1. rhombohedral Ga$_{3}$B$_{2}$NSb$_{4}$ (#160): PET-MAD-S 1.6 (machine-learned potential) E$_{f}$ 0.23 eV per atom
2. orthorhombic Pt-Ag-Cu compound PtAg$_{2}$Cu (#65): MS2 E$_{f}$ 0.05 eV per atom
3. trigonal Mg$_{4}$HgZnTe$_{6}$ (magnesium mercury zinc telluride) (#156): r2SCAN meta-GGA E$_{f}$ -0.82 eV per atom
4. trigonal TlInMo$_{2}$O$_{8}$ (thallium indium molybdenum oxide) (#164): HSE06 hybrid DFT E$_{f}$ -1.80 eV per atom
5. Zr2WNi (P4/mmm): HSE06 hybrid DFT E$_{f}$ -0.06 eV per atom
6. orthorhombic Ba-Ag-Zn-Al compound BaAgZnAl$_{2}$ (#44): PET-MAD-S 1.6 (machine-learned potential) E$_{f}$ -0.23 eV per atom
7. Pb4Ge3Sn (Cm): revTPSS (remark: doubtful: it includes the strain energy of another functional's geometry) E$_{f}$ 0.25 eV per atom
8. orthorhombic Cd$_{2}$SSe (#31): GGA-PBEsol E$_{f}$ -0.60 eV per atom
9. rhombohedral In$_{4}$BAs$_{5}$ (#160): r2SCAN meta-GGA E$_{f}$ -0.11 eV per atom
10. rhombohedral ZrSn$_{3}$S$_{5}$Se$_{3}$ (#160): HSE06 hybrid DFT E$_{f}$ -0.67 eV per atom
11. Mg2TiO4 (P-3m1): r2SCAN+D3(BJ)-ATM (remark: doubtful: it includes the strain energy of another functional's geometry) E$_{f}$ -3.08 eV per atom [experimental value: Mg2TiO4 (alloy, Fd-3m): formation enthalpy = -2163 kJ/mol (298 K, quoted from thermochemical tables)]
12. cubic Yb-Ni-Zn compound YbNi$_{4}$Zn (#216): r2SCAN meta-GGA (remark: doubtful) E$_{f}$ -0.29 eV per atom